crystal & space group & functional & mean atomic volume [Å^3/atom] & experimental value \\
\hline
KRuP & P4/nmm & r2SCAN & 28.1 & - \\
Sc6Rh8Pt8Si7 & Fm-3m & r2SCAN & 15.1 & - \\
Lu₃PbB & Pm3̄m & r2SCAN & 23.3 & - \\
VMo₂C₂ & C2/m & r2SCAN & 11.1 & - \\
SrCa₂As₂ & P3̄m1 & r2SCAN & 30.6 & - \\
CaRuGe & P4/nmm & r2SCAN & 20.6 & - \\
MnCN₂ & F222 & r2SCAN & 13.8 & - \\
ordered Cs₀.₅Li₀.₅TlF₃ & F4̄3m & r2SCAN & 16.1 & - \\
LuSc₂O₃Cl₃ & Pmmn & r²SCAN+rVV10 & 19.1 & - \\
TlTaF6 & R-3 & HSE06 & 18.4 & - \\
BiAu₃I₆ & P3̄1m & r²SCAN+rVV10 & 38.1 & - \\
NaH₂P₃O₆F₆ & Cc & r²SCAN+rVV10 & 14.1 & - \\
CoNiSi & Pnma & r2SCAN & 10.6 & - \\
CoMnF8 & C2/m & r²SCAN+U & 11.6 & - \\
Gd₂InSn & I4/mmm & r2SCAN & 26.8 & - \\
Sr₂CuPtO₅ & Cmmm & r2SCAN & 13.1 & - \\
HoTaO₄ & P2/c & PBE & 12.4 & - \\
Fe3RuSi4 & R3 & r2SCAN & 11.6 & - \\
CaEuNH & R3̄m & r2SCAN & 16.5 & - \\
NdFe₃(BO₃)₄ & R32 & r²SCAN+U & 10.2 & volume 10.07 Å³/atom (diffraction) \\
wurtzite MgSe & P6₃mc & r²SCAN+rVV10 & 26.0 & - \\
AsO2Cl3 & Cc & r²SCAN+D4 & 24.3 & - \\
Ni₄CuAl₈ & R3̄m & r2SCAN & 14.0 & - \\
MgFe(OH)₄ & P3̄m1 & r²SCAN+rVV10 & 8.0 & - \\